Computed values

TPSS gives B1 SeZn an atomic volume of 18.9 Å^3/atom. Experiment gives SeZn (F-43m) a volume of 22.76 Å³/atom (diffraction).
DFT-PBE gives Fe₃Nd₃Si₈ [Immm, no. 71] an atomic volume of 16.4 Å^3/atom.
DFT-PBE predicts that Li₂MgO₄Si [P3̄m1, no. 164] has an atomic volume of 11.1 Å^3/atom. In the lab, Li2MgO4Si (P21/c) shows a volume of 10.51 Å³/atom (diffraction).
DFT-PBEsol gives orthorhombic KNbO₃ an atomic volume of 12.8 Å^3/atom. Measurements on it find a volume of 12.94 Å³/atom (diffraction).
PET-OMat-S (machine-learned potential) gives FeGa2S4 [P-42m] (remark: not the ground state) an atomic volume of 21.2 Å^3/atom. When FeGa2S4 (P-3m1) is measured, the volume is 19.91 Å³/atom (diffraction).
DFT-PBEsol predicts that FeLa₂LiO₆ [R3̄, no. 148] (-1.2% isotropic strain within the (0001) plane) has an atomic volume of 10.8 Å^3/atom.
r2SCAN+D3(BJ)-ATM predicts that Al₂GaInN₄ [I4̄, no. 82] (uniaxial [100] strain of +2.4%) has an atomic volume of 11.8 Å^3/atom.
EAM (force field) predicts that TaNi3 [Pmmn] (-2.4% uniaxial strain along [001]) has an atomic volume of 11.8 Å^3/atom. Experimentally, unstrained TaNi3 (Pmmn) has a volume of 12.22 Å³/atom (diffraction).
DFT-r2SCAN gives Cu₂O₂Pb [C2/c, no. 15] (-2.25% isotropic strain within the (010) plane) an atomic volume of 14.9 Å^3/atom. In experiments on unstrained Cu2O2Pb (C2/c), the volume is 15.08 Å³/atom (diffraction).
DFT-PBEsol predicts that KSe₄W₂ [Fd3̄m, no. 227] (pressure: 3 GPa) has an atomic volume of 24.5 Å^3/atom.
PBE+SOC gives LiBr [P63/mmc] (-2% biaxial strain in the (10-10) plane) an atomic volume of 20.6 Å^3/atom. Experiment gives unstrained LiBr (Fm-3m) a volume of 20.81 Å³/atom (diffraction).
MEAM (force field) predicts that Co₅Pd [P6̄m2, no. 187] has an atomic volume of 11.8 Å^3/atom.